{"formula": "MgCd3ZnTe5 (11-20) surface", "sg": "R3m, #160", "case": "film thickness 9.0 Å", "xc": "LDA", "calculated smallest direct gap [eV]": 1.703}
{"formula": "WMoS4", "sg": "Pc", "xc": "HSEsol", "calculated smallest direct gap [eV]": 2.138, "hole eff. mass (directional harmonic avg.) [m0]": 0.686, "experiment": "WMoS4 (alloy, P63/mmc): smallest direct gap 1.85 eV (photoluminescence)"}
{"formula": "ordered SnS1.5Se0.5", "sg": "C2/m, #12", "case": "sheet, 1L nanosheet", "xc": "rev-vdW-DF2", "calculated smallest direct gap [eV]": 1.050}
{"formula": "HgSbAs (11-20) surface", "sg": "R3m, #160", "case": "film thickness 7.8 Å", "xc": "HSE06", "calculated smallest direct gap [eV]": 1.292}
{"formula": "BiGaSe3 (001) surface", "sg": "P21/m, #11", "case": "film thickness 20.0 Å", "xc": "LDA", "calculated smallest direct gap [eV]": 0.365}
{"formula": "Al5P3AsSb (11-20) surface", "sg": "R3m, #160", "case": "film thickness 6.0 Å", "xc": "r²SCAN+rVV10", "calculated smallest direct gap [eV]": 0.289}
{"formula": "Ge2Bi2Se5", "sg": "P-3m1, #164", "case": "sheet, 2-layer slab", "xc": "r²SCAN+rVV10", "calculated smallest direct gap [eV]": 0.684}
{"formula": "NaPSe3 (010) surface", "sg": "C2/m, #12", "case": "film thickness 15.3 Å", "xc": "PBEsol", "calculated smallest direct gap [eV]": 1.313}
{"formula": "α-cristobalite silicon dioxide", "xc": "HISS", "calculated smallest direct gap [eV]": 8.561, "experiment": "SiO2 (P42/mnm): optical gap 8.75 eV (single crystal, 290 K, optical absorption threshold)"}
{"formula": "MgCu2SiS2Se2", "sg": "Fmm2, #42", "xc": "HSE06", "calculated smallest direct gap [eV]": 2.399}
{"formula": "Ba4GeBr4", "sg": "C2/m, #12", "xc": "HISS+SOC", "calculated smallest direct gap [eV]": 1.026}
{"formula": "SbAsTe3", "sg": "C2/m", "case": "sheet, 2 layers", "xc": "HSE06+D3", "calculated smallest direct gap [eV]": 0.718}